Computed values

| Formula | Space group | System | Method | Remark | Calculated energy gap [eV] | measured |
|---|---|---|---|---|---|---|
| HfPtSe4 | P2/m, monoclinic | - | PBE+D3(BJ) | doubtful: the gap is so narrow that the bands may be crossed or inverted | 0.05 | - |
| In2S3 | R-3m, rhombohedral | +1.5% (0001) biaxial strain | GW (G0W0 from PBE) | - | 0.99 | unstrained In2S3 (β, I41/amd): band gap = 2.0 eV |
| Pb2ZrSnO6 | I4mm | - | SCAN | - | 2.69 | - |
| Bi2Te2Se | R-3m | -4.5% biaxial strain in the (0001) plane, other dimensions held | HSE06 hybrid DFT | - | 0.27 | Bi2Te2Se (R-3m): band gap = 0.3 eV (n-type) |
| CoPdNiSi6 | Imm2, orthorhombic | - | r2SCAN meta-GGA | - | 0.00 | - |
| HfZr2O6 | Immm, orthorhombic | - | HSE06@PBE | - | 5.52 | - |
| AuBr | P42/ncm, tetragonal | - | GW (G0W0 from PBEsol) | - | 2.49 | - |
| alpha-GeTe | R3m, rhombohedral | - | r2SCAN meta-GGA | - | 0.60 | optical gap = 0.8 eV (crystalline, approximate absorption edge, probably Burstein-shifted above the true gap) |
| Hf2ZrS6 | C2/m, monoclinic | -1.5% (001) biaxial strain | optB88-vdW | - | 0.65 | - |
| LuSnPBr | R3m, rhombohedral | -0.75% [0001] uniaxial strain | DFT (PBE) | - | 0.00 | - |
| CrNbN2 | P-6m2, hexagonal | - | DFT (PBE) | - | 0.00 | - |
| ordered KCl0.5Br0.5 | R-3m, rhombohedral | -3% biaxial strain parallel to (0001), zero out-of-plane strain | PBE0@PBE | - | 6.77 | - |
| GeSi6C6Sn | R3m, rhombohedral | -2% [11-20] uniaxial strain | GFN1-xTB (tight binding) | - | 0.00 | - |
| BP | F-43m, cubic | same cell size and shape as BAs | DFT (PBEsol) | - | 1.32 | unstrained BP (zinc blende, F-43m): band gap = 2.0 eV |
| MgMn2O4 | Cmc21, orthorhombic | - | DFT (PBE) | - | 0.36 | - |
| CaMg2As2 | P-3m1, trigonal | +1.6% (0001) biaxial strain | HSE06@PBE | - | 1.79 | - |
| CdSnSi2O6 | C2/c | -2.4% biaxial strain in the (001) plane | HSE06@PBE | - | 4.30 | - |
| Y2InAlN4 | P3m1, trigonal | - | PBE0 | - | 2.81 | - |
| ScSbSe2Te | - | atomically thin sheet | DFT (PBE) | - | 1.14 | - |
| BaLi2SnSe4 | P-42c, tetragonal | - | DFT (PBE) | - | 0.73 | BaLi2SnSe4 (tetragonal, I-42m): band gap = 2.18 eV |
| ordered Mg0.25Cd0.75S | Amm2, orthorhombic | -4.5% [001] uniaxial strain | r2SCAN+rVV10 | - | 1.82 | - |
| La2Sc2Si3 | P-6m2, hexagonal | - | DFT (PBEsol) | - | 0.00 | - |
| Co2AsI | - | atomically thin sheet | PW91 | - | 0.00 | - |
| Ba2TiSnO6 | P4/mmm, tetragonal | +1.6% (001) biaxial strain | DFT (PBEsol) | - | 2.28 | - |
| WSSe | P-6m2, hexagonal | -2% (0001) biaxial strain | GFN1-xTB (tight binding) | - | 1.29 | WSSe (P3m1): optical gap = 1.89 eV (film, 1 layer, 4 K, reflectance contrast and photoluminescence) |
| hexagonal close-packed Ni | - | spin-unpolarized | DFT (PBE) | - | 0.00 | Ni (Fm-3m): band gap = 0 eV (a metal, no gap) |
| Fe7Co3Pd3Ni | P4mm, tetragonal | +2.4% (001) biaxial strain | DFT (PBE) | - | 0.00 | - |
| Sn3N4 | P31c, trigonal | - | HSE06@PBE | - | 1.44 | Sn3N4 (γ, spinel, Fd-3m): band gap = 1.55 eV |
| Li2ZrWO6 | R3, rhombohedral | - | mBJ | - | 4.20 | - |
| wurtzite BeSe | - | - | GW (G0W0 from PBE) | - | 4.50 | BeSe (F-43m): band gap = 4.2 eV |
| lithium niobite (LiNbO2) | - | -1% (11-20) biaxial strain | GW (G0W0 from PBE) | - | 2.35 | - |
| BaCdOSe | Pm, monoclinic | same cell size and shape as BaHgOSe | HSE06 hybrid DFT | - | 1.23 | - |